SnGe (Imm2), (010) surface, 6.6 Å film, hydrogen-capped | DFT (PBE) | valence band maximum below the vacuum level 4.6 eV
2H-WTe2 (P63/mmc), sheet, 2 layers | DFT (PBE) | valence band maximum below the vacuum level 4.7 eV
ZrHfO4 (I-4m2), (100) surface, 6.0 Å film | revPBE | valence band maximum below the vacuum level 6.2 eV
matlockite (PbFCl), (100) surface plane, 6.1 Å thick | RPBE | valence band maximum below the vacuum level 6.3 eV
2H-GaSb(10-10), 3.7 Å thick | DFT (PBEsol) | valence band maximum below the vacuum level 4.9 eV [experiment: GaSb (F-43m): ionisation energy = 4.76 eV]
In2PAs (R3m), (11-20) surface, 6.3 Å film | r2SCAN+D4 | valence band maximum below the vacuum level 5.3 eV
CuI (#156), sheet, 2-layer-thick film | PBE+D3 | valence band maximum below the vacuum level 4.7 eV [experiment: CuI (F-43m): ionisation energy = 6 eV (photoemission threshold)]
zinc-blende CdTe (F-43m), (110) surface, 11.7 Å film | MS2 | valence band maximum below the vacuum level 5.4 eV [experiment: ionisation energy = 5.78 eV ((110) face, photothreshold)]
chalcopyrite AgInSe2(110), 10.9 Å thick | HSEsol | valence band maximum below the vacuum level 6.3 eV
GeS, sheet | DFT (PBE) | valence band maximum below the vacuum level 5.1 eV
YAgF4(11-20) (#166), 7.9 Å thick | DFT (PBE) | valence band maximum below the vacuum level 6.2 eV
ordered AlP0.5Sb0.5(11-20) (#160), 16.6 Å thick | DFT (PBE) | valence band maximum below the vacuum level 4.7 eV
Al4Ga2Se3S3, sheet | DFT (LDA) | valence band maximum below the vacuum level 5.9 eV
GaVC2 (P63mc), (11-20) surface, 5.0 Å film | hybrid DFT (HSE06) | valence band maximum below the vacuum level 4.9 eV
rutile-type ZnF2(001), 6.3 Å thick | DFT (r2SCAN) | valence band maximum below the vacuum level 8.3 eV
delta-GaSe, sheet, 2-layer-thick film | DFT (LDA) | valence band maximum below the vacuum level 5.7 eV [experiment: GaSe (phase not stated): ionisation energy = 5.4 eV]
ordered Sc0.8Ga0.2N(110) (#12), 8.9 Å thick | DFT (PBE) | valence band maximum below the vacuum level 3.5 eV
BiSbTe3 (#12), sheet, thickness 1 layer | rev-vdW-DF2 | valence band maximum below the vacuum level 5.3 eV
MgSiO3 (C2/m), (100) surface, 20.7 Å film | DFT (PBEsol) | valence band maximum below the vacuum level 6.6 eV
MgZnSSe(11-20) (#156), 10.1 Å thick | HSE06@PBE | valence band maximum below the vacuum level 6.7 eV
zinc-blende CdS(110) (#216), 8.2 Å thick | PBE+D3 | valence band maximum below the vacuum level 5.9 eV [experiment: CdS (phase not stated): ionisation energy = 6.7 eV (single crystal, (110) face, 1x1 surface)]
ordered W0.5Mo0.5S2 (#8), sheet, 2-layer-thick film | vdW-DF-cx (remark: doubtful) | valence band maximum below the vacuum level 5.4 eV
GaTe, sheet | PW91 | valence band maximum below the vacuum level 5.4 eV
cubic AlP(110), 9.6 Å thick | hybrid DFT (HSE06) | valence band maximum below the vacuum level 6.2 eV
wurtzite AlSb (P63mc), (11-20) surface, 13.0 Å film | HSE06@PBE | valence band maximum below the vacuum level 5.2 eV [experiment: AlSb (phase not stated): ionisation energy = 5.22 eV (photothreshold)]
Pb3Se2Te(010) (#11), 8.8 Å thick | DFT (r2SCAN) | valence band maximum below the vacuum level 4.9 eV
wurtzite ZnS(10-10) (#186), 6.6 Å thick | PBE+D3 | valence band maximum below the vacuum level 5.9 eV [experiment: ZnS (phase not stated): ionisation energy = 7.6 eV]
Si(110), H-terminated 7.7 Å slab | revTPSS | valence band maximum below the vacuum level 4.8 eV
ordered In0.5Ga0.5S (#160), sheet, 3-layer-thick film | PBE+D3(BJ) (remark: doubtful) | valence band maximum below the vacuum level 6.3 eV
1T-Sc2CCl2 (P-3m1), sheet, 3 layers | r2SCAN+rVV10 | valence band maximum below the vacuum level 6.1 eV
alpha-GeSe, sheet, thickness 1 layer | DFT (LDA) | valence band maximum below the vacuum level 4.8 eV [experiment: GeSe (orthorhombic (GeS-type, Pnma)): ionisation energy = 5.47 eV (photoemission)]
ordered Hf0.5Ti0.5S2(010) (#7), 17.9 Å thick | DFT (PBE) | valence band maximum below the vacuum level 5.9 eV